Formula	Space group	System	observed	Theory	Volume per atom [Å^3/atom]
SrNbNO2	#99	-	-	HSE06	14.0
La2ZrScGe2	#71	external pressure of 4 GPa	-	r2SCAN	24.4
CaIrO3-type MgSiO3	-	[010] axis strained uniaxially by +1%	unstrained MgSiO3 (Pbca): volume 10.42 Å³/atom (diffraction)	r2SCAN	8.2
Ba2Y2O5	#12	-	-	MACE-MPA-0 (machine-learned potential)	18.0